MACE-MPA-0 (machine-learned potential) run on Hf4PtSi3 (Pm) (remark: without LO-TO splitting) finished: top optical phonon = 345 cm-1
SevenNet-l3i5 (machine-learned potential) run on RbNb4O5F (P4/mmm) (remark: without LO-TO splitting) finished: top optical phonon = 560 cm-1
rigid-ion Morse (force field) run on barium calcium zirconium oxide BaCaZr2O6 (I-42m) (remark: without LO-TO splitting) finished: top optical phonon = 931 cm-1
PBE run on SnGeS2 (P4/mmm) (remark: without LO-TO splitting) finished: top optical phonon = 153 cm-1
LDA run on tin silicide SnSi3 (P3m1), -0.8% uniaxial strain along [11-20] (remark: without LO-TO splitting) finished: top optical phonon = 462 cm-1
PET-OMat-S (machine-learned potential) run on TaSb2PO10 (Amm2) (remark: without LO-TO splitting) finished: top optical phonon = 1002 cm-1
MACE-MPA-0 (machine-learned potential) run on PbZn3Se2Te2 (Cm) (remark: without LO-TO splitting) finished: top optical phonon = 187 cm-1
MACE-MPA-0 (machine-learned potential) run on strontium niobium titanium oxide Sr3NbTi2O9 (P4/mmm) (remark: without LO-TO splitting) finished: top optical phonon = 578 cm-1
LDA run on zirconium sulfide ZrS2, 2D slab, +4.8% uniaxial strain in its plane, at right angles to a shortest lattice vector, other dimensions held (remark: without LO-TO splitting) finished: top optical phonon = 332 cm-1
PET-OMat-S (machine-learned potential) run on titanium zirconium molybdenum boride TiZr2MoB8 (Pmmm) (remark: without LO-TO splitting) finished: top optical phonon = 790 cm-1
PBEsol+D3 run on zinc tin oxide ZnSnO2 (P4mm) (remark: without LO-TO splitting) finished: top optical phonon = 525 cm-1
PET-OMat-S (machine-learned potential) run on strontium lanthanum nickel sulfide SrLaNi2S6 (Fm-3m) (remark: without LO-TO splitting) finished: top optical phonon = 379 cm-1
PBE+D3(BJ) run on tungsten molybdenum sulfide WMoS4 (P-6m2), at 6 GPa (remark: without LO-TO splitting) finished: top optical phonon = 481 cm-1
LDA run on delafossite AgInO2 (R-3m) (remark: without LO-TO splitting) finished: top optical phonon = 627 cm-1; vs measured: highest zone-centre phonon = 614 cm⁻¹ (3-layer polytype, powder, Raman)
SevenNet-0 (machine-learned potential) run on tantalum niobium sulfide TaNbS5 (I4mm) (remark: without LO-TO splitting) finished: top optical phonon = 514 cm-1
PBEsol run on Ag5PS4Cl2 (Amm2), +1.12% shear strain between [001] and [100] (remark: without LO-TO splitting) finished: top optical phonon = 500 cm-1
PBE+D3(BJ) run on zirconium platinum selenide ZrPtSe4 (P2/c), +0.5% biaxial strain in the (100) plane (remark: without LO-TO splitting) finished: top optical phonon = 256 cm-1
SevenNet-0 (machine-learned potential) run on ZrMoN2 (Pmm2) (remark: without LO-TO splitting) finished: top optical phonon = 566 cm-1
PBE run on cadmium manganese telluride CdMnTe2 (R3m) (remark: not the ground state; without LO-TO splitting) finished: top optical phonon = 177 cm-1
MACE-MPA-0 (machine-learned potential) run on yttrium indium gallium oxide Y2InGaO6 (P-6m2) (remark: without LO-TO splitting) finished: top optical phonon = 689 cm-1
optB88-vdW run on HfSiTe, 2D slab, +0.5% biaxial strain in its plane (remark: without LO-TO splitting) finished: top optical phonon = 324 cm-1
GFN1-xTB (tight binding) run on AgCl (P63mc) (remark: without LO-TO splitting) finished: top optical phonon = 225 cm-1; vs measured: AgCl (Fm-3m): highest zone-centre phonon = 119 cm⁻¹ (25 K, far-infrared reflection)
PBEsol run on GeSiO4 (C2221), +1% biaxial strain in the (010) plane (remark: without LO-TO splitting) finished: top optical phonon = 1093 cm-1
PET-OMat-S (machine-learned potential) run on Ti-Ag compound TiAg (P4/nmm) (remark: without LO-TO splitting) finished: top optical phonon = 268 cm-1